Computed values

HLE17 gives ZnAs [Pbca] (at 8 GPa) a calculated band gap of 0.95 eV. In the lab, ZnAs (Pbca) at ambient pressure shows a band gap of 0.9 eV (diffuse reflectance).